Computed values

Ga2ZrGe [I4/mmm, no. 139] | r²SCAN | resistivity–mean free path product in the basal plane: 10.97 10⁻¹⁶ Ω m² | out-of-plane (c-axis) ρλ product: 9.888 10⁻¹⁶ Ω m²
ScRuCoP2 [I-4m2] | PBEsol | resistivity–mean free path product in the basal plane: 16.09 10⁻¹⁶ Ω m² | out-of-plane (c-axis) ρλ product: 9.399 10⁻¹⁶ Ω m² | νH: 0.286 | polycrystalline longitudinal elastic wave velocity vl: 7.086 km/s | shear sound speed (polycrystalline): 3.881 km/s | θD from the mean sound velocity: 542.3 K
ZnAu2Pt [P4mm, no. 99] | r²SCAN | resistivity–mean free path product in the basal plane: 10.39 10⁻¹⁶ Ω m² | out-of-plane (c-axis) ρλ product: 9.805 10⁻¹⁶ Ω m²
AgBaO2 [P4/mmm, no. 123] | PBEsol | resistivity–mean free path product in the basal plane: 15.71 10⁻¹⁶ Ω m² | out-of-plane (c-axis) ρλ product: 2047 10⁻¹⁶ Ω m²
TiW2Ta3 [P3m1, no. 156] | PBEsol | resistivity–mean free path product in the basal plane: 7.269 10⁻¹⁶ Ω m² | out-of-plane (c-axis) ρλ product: 8.272 10⁻¹⁶ Ω m² | νH: 0.341 | polycrystalline longitudinal elastic wave velocity vl: 4.564 km/s | shear sound speed (polycrystalline): 2.241 km/s | θD from the mean sound velocity: 293.7 K
ReB2-type OsB2 | PBEsol | resistivity–mean free path product in the basal plane: 18.55 10⁻¹⁶ Ω m² | out-of-plane (c-axis) ρλ product: 10.59 10⁻¹⁶ Ω m² | νH: 0.258 | polycrystalline longitudinal elastic wave velocity vl: 6.775 km/s | shear sound speed (polycrystalline): 3.869 km/s | θD from the mean sound velocity: 616.6 K [observed: OsB2 (orthorhombic OsB2 type, Pmmn): Debye temperature 539 K (calorimetric, heat capacity)]
ZnAg [R-3m], on the lattice of AuAg | LDA | resistivity–mean free path product in the basal plane: 9.280 10⁻¹⁶ Ω m² | out-of-plane (c-axis) ρλ product: 8.859 10⁻¹⁶ Ω m²
BaZn2Ni [R3m] | r²SCAN | resistivity–mean free path product in the basal plane: 11.30 10⁻¹⁶ Ω m² | out-of-plane (c-axis) ρλ product: 22.52 10⁻¹⁶ Ω m²
RuY2Si [P4/mmm, no. 123] | r²SCAN | resistivity–mean free path product in the basal plane: 17.17 10⁻¹⁶ Ω m² | out-of-plane (c-axis) ρλ product: 11.20 10⁻¹⁶ Ω m²
ZrGe [P6_3/mmc, no. 194] | r²SCAN | resistivity–mean free path product in the basal plane: 49.12 10⁻¹⁶ Ω m² | out-of-plane (c-axis) ρλ product: 34.23 10⁻¹⁶ Ω m²
PdMg2 [I4/mmm, no. 139], in the Ti2Pd lattice | PBEsol | resistivity–mean free path product in the basal plane: 8.592 10⁻¹⁶ Ω m² | out-of-plane (c-axis) ρλ product: 12.18 10⁻¹⁶ Ω m²
Cu2LiAu [P4/mmm, no. 123] | r²SCAN | resistivity–mean free path product in the basal plane: 9.761 10⁻¹⁶ Ω m² | out-of-plane (c-axis) ρλ product: 8.676 10⁻¹⁶ Ω m²
IrTa2 [I4/mmm, no. 139] | PBEsol | resistivity–mean free path product in the basal plane: 6.660 10⁻¹⁶ Ω m² | out-of-plane (c-axis) ρλ product: 8.322 10⁻¹⁶ Ω m²
NbTiP2 [R3m, no. 160], in the ScNbP2 lattice | PBEsol | resistivity–mean free path product in the basal plane: 14.71 10⁻¹⁶ Ω m² | out-of-plane (c-axis) ρλ product: 10.66 10⁻¹⁶ Ω m²
Ni2CaSi [R-3m, no. 166] | r²SCAN | resistivity–mean free path product in the basal plane: 6.827 10⁻¹⁶ Ω m² | out-of-plane (c-axis) ρλ product: 56.01 10⁻¹⁶ Ω m²
Nb3Ti2 [R-3m, no. 166] | PBEsol | resistivity–mean free path product in the basal plane: 6.561 10⁻¹⁶ Ω m² | out-of-plane (c-axis) ρλ product: 8.189 10⁻¹⁶ Ω m² | νH: 0.386 | polycrystalline longitudinal elastic wave velocity vl: 5.307 km/s | shear sound speed (polycrystalline): 2.289 km/s | θD from the mean sound velocity: 299.0 K
Nb2IrCu [P4/mmm], on the lattice of Nb2IrPd | PBEsol | resistivity–mean free path product in the basal plane: 5.743 10⁻¹⁶ Ω m² | out-of-plane (c-axis) ρλ product: 10.56 10⁻¹⁶ Ω m²
CuLaSc2 [P4mm, no. 99] | r²SCAN | resistivity–mean free path product in the basal plane: 14.45 10⁻¹⁶ Ω m² | out-of-plane (c-axis) ρλ product: 64.17 10⁻¹⁶ Ω m²
Pt [Fm-3m, no. 225], under uniaxial strain of +2% in the [001] direction | PBEsol | resistivity–mean free path product in the basal plane: 3.441 10⁻¹⁶ Ω m² | out-of-plane (c-axis) ρλ product: 3.537 10⁻¹⁶ Ω m² | energy difference ΔE with respect to the unstrained lattice: 3.151 meV/atom | uniaxial stress (+ tensile, − compressive): 3.416 GPa
Ti2RhPdGa2 [P-6m2] | PBEsol | resistivity–mean free path product in the basal plane: 17.02 10⁻¹⁶ Ω m² | out-of-plane (c-axis) ρλ product: 8.562 10⁻¹⁶ Ω m² | νH: 0.355 | polycrystalline longitudinal elastic wave velocity vl: 5.350 km/s | shear sound speed (polycrystalline): 2.533 km/s | θD from the mean sound velocity: 348.4 K
RuWTaTi [P4mm, no. 99] | vdW-DF2 | resistivity–mean free path product in the basal plane: 9.454 10⁻¹⁶ Ω m² | out-of-plane (c-axis) ρλ product: 12.88 10⁻¹⁶ Ω m²
YZrC2 [P4/mmm] | r²SCAN+D3(BJ) | resistivity–mean free path product in the basal plane: 9.739 10⁻¹⁶ Ω m² | out-of-plane (c-axis) ρλ product: 9.887 10⁻¹⁶ Ω m²
MgAuPd [I4mm, no. 107] | r²SCAN | resistivity–mean free path product in the basal plane: 12.13 10⁻¹⁶ Ω m² | out-of-plane (c-axis) ρλ product: 10.04 10⁻¹⁶ Ω m²
HfScN [P3m1, no. 156] | r²SCAN | resistivity–mean free path product in the basal plane: 12.43 10⁻¹⁶ Ω m² | out-of-plane (c-axis) ρλ product: 23.30 10⁻¹⁶ Ω m²
In2Zr2N [R-3m, no. 166] | PBEsol | resistivity–mean free path product in the basal plane: 15.65 10⁻¹⁶ Ω m² | out-of-plane (c-axis) ρλ product: 19.63 10⁻¹⁶ Ω m² | νH: 0.289 | polycrystalline longitudinal elastic wave velocity vl: 4.997 km/s | shear sound speed (polycrystalline): 2.723 km/s | θD from the mean sound velocity: 340.1 K
SiB [R3m, no. 160] | r²SCAN | resistivity–mean free path product in the basal plane: 6.644 10⁻¹⁶ Ω m² | out-of-plane (c-axis) ρλ product: 7.161 10⁻¹⁶ Ω m²
ZrIr2Ga [I4/mmm], on the lattice of TiIr2Ga | r²SCAN | resistivity–mean free path product in the basal plane: 78.69 10⁻¹⁶ Ω m² | out-of-plane (c-axis) ρλ product: 5.410 10⁻¹⁶ Ω m²
InZr2C [R3m, no. 160], in the Nb2InC lattice | r²SCAN | resistivity–mean free path product in the basal plane: 14.74 10⁻¹⁶ Ω m² | out-of-plane (c-axis) ρλ product: 123.9 10⁻¹⁶ Ω m²
Pt3LaP [P4mm, no. 99] | PBEsol | resistivity–mean free path product in the basal plane: 16.66 10⁻¹⁶ Ω m² | out-of-plane (c-axis) ρλ product: 16.38 10⁻¹⁶ Ω m² | νH: 0.327 | polycrystalline longitudinal elastic wave velocity vl: 4.380 km/s | shear sound speed (polycrystalline): 2.221 km/s | θD from the mean sound velocity: 283.3 K [observed: Pt3LaP (tetragonal antiperovskite, P4/nmm): Debye temperature 218 K (ceramic, calorimetric, specific heat)]
CuCdCa [P4/nmm, no. 129] | PBEsol | resistivity–mean free path product in the basal plane: 9.453 10⁻¹⁶ Ω m² | out-of-plane (c-axis) ρλ product: 22.48 10⁻¹⁶ Ω m² | νH: 0.333 | polycrystalline longitudinal elastic wave velocity vl: 3.692 km/s | shear sound speed (polycrystalline): 1.846 km/s | θD from the mean sound velocity: 219.6 K
Pt2ZrLaGe2 [P-3m1, no. 164] | PBEsol | resistivity–mean free path product in the basal plane: 23.91 10⁻¹⁶ Ω m² | out-of-plane (c-axis) ρλ product: 14.89 10⁻¹⁶ Ω m² | νH: 0.318 | polycrystalline longitudinal elastic wave velocity vl: 4.310 km/s | shear sound speed (polycrystalline): 2.229 km/s | θD from the mean sound velocity: 275.4 K
PtCoY2C [P4/mmm, no. 123] | PBEsol | resistivity–mean free path product in the basal plane: 18.07 10⁻¹⁶ Ω m² | out-of-plane (c-axis) ρλ product: 7.004 10⁻¹⁶ Ω m² | νH: 0.301 | polycrystalline longitudinal elastic wave velocity vl: 5.051 km/s | shear sound speed (polycrystalline): 2.697 km/s | θD from the mean sound velocity: 348.3 K